First-principles data

According to DFT-r2SCAN, GaAl2B2N5 (space group R3m) has an electron band mass of 0.41 mₑ.
According to r²SCAN50, BaSr2NiO4 (space group C2/c) has a maximum local spin moment of 1.750 μ_B.
At the DFT-HSE06 level, HfTaSe2Te2 (space group P-3m1) shows a theoretical VBM–CBM gap of 0.00 eV.
According to DFT-r2SCAN, In2B2N3As (space group No. 25) has an average DOS within approximately ±0.2 eV of the Fermi level of 0.238 states/eV per atom.
At the DFT-HSE06 level, Ti2Sn (space group Cmmm) (remark: without LO-TO splitting) shows a top zone-centre optical mode of 286 cm^-1.
According to DFT-r2SCAN, BiAu3La3SbPH3 (space group No. 146) has an electron band mass of 0.36 mₑ.
According to optB88-vdW, CsAuCdTe2 (space group Cmme) has a directional harmonic mean hole mass ⟨1/m_h*⟩⁻¹ of 0.549 mₑ.
At the DFT-PBEsol level, AuPt2Ba3As3 (space group No. 155) shows a V/N of 25.7 Å3/atom.
According to DFT-HSE06, Be2GeTiP4 (space group I-4) (on the lattice of Be2GeSiP4) has a ⟨d_NN⟩ of 2.179 Å and an avg. NN distance at the Ti site (4 neighbors) of 2.352 Å.
At the DFT-r2SCAN level, Na2Mg2SbAs (space group P4/nmm) (2 + 2 superlattice) shows a calculated density of 3.212 g cm⁻³, a ⟨d_NN⟩ of 2.879 Å, a cell parameter a of 4.528 Å, a c of 14.69 Å, an average distance between Sb and its 9 nearest neighbours of 3.122 Å and an average distance between As and its 9 nearest neighbours of 3.028 Å.
At the PBEsol+SOC level, Au3YP (space group No. 99) (remark: doubtful: it includes the strain energy of another functional's geometry) shows a heat of formation of -0.54 eV atom⁻¹.
According to WC, c-boron phosphide (-2.4% (111) biaxial strain) has a theoretical direct band gap of 3.006 eV. When BP (F-43m) is measured, the smallest direct gap is 4.25 eV (film, photo- and electroreflectance).
According to DFT-HSE06, W5Cu (space group Cmmm) has an average DOS within approximately ±0.2 eV of the Fermi level of 0.475 states/eV per atom.
According to DFT-HSE06, RbK2I3 (space group P-3m1) has a theoretical direct band gap of 4.885 eV.
At the DFT-r2SCAN level, layered hexagonal MoMgN2 (+1.5% (10-10) biaxial strain) shows an energy relative to the unstrained structure of 7.759 meV per atom and a mean in-plane stress (negative in compression) of 8.360 GPa.
At the DFT (LDA) level, BiCaBO4 (space group No. 12) (remark: doubtful: it includes the strain energy of another functional's geometry) shows a heat of formation of -2.48 eV atom⁻¹.
At the DFT-PBEsol level, Al3In2NAs4 (space group Imm2) shows a V/N of 21.7 Å3/atom.
At the DD-r²SCANH level, scandium(III) sulfide (space group No. 12) (-1.5% axial strain in the [010] direction) shows a theoretical VBM–CBM gap of 2.26 eV. Measurements on unstrained Sc2S3 (Fddd) find a band gap of 2.78 eV.
At the B3PW91 level, cubic BaZrO3 (space group Pm-3m) (-1% uniaxial strain along [001]) shows a theoretical VBM–CBM gap of 4.86 eV. Measurements on unstrained BaZrO3 (perovskite, Pm-3m) find a band gap of 5.0 eV (powder, optical spectroscopy).
According to r²SCAN+D3(BJ)-ATM, NbPdGeSi (space group Pmn21) has an average DOS within approximately ±0.2 eV of the Fermi level of 0.743 states/eV per atom.
At the DD-r²SCANH level, AsSeBr (space group No. 160) (with the lattice vectors of SbSeBr) shows a theoretical VBM–CBM gap of 1.47 eV.
According to DFT-PBEsol, Cs2CaS2 (space group Ibam) has a S-wave velocity of the polycrystalline material of 1.318 km s⁻¹ and an elastic Debye temperature θ_D of 133.3 K.
According to OFR2, InCu2W (space group No. 123) has a heat of formation of 0.29 eV atom⁻¹.
At the r²SCAN+D3(BJ)-ATM level, SrCdO2 (space group P4/mmm) shows a V/N of 14.9 Å3/atom.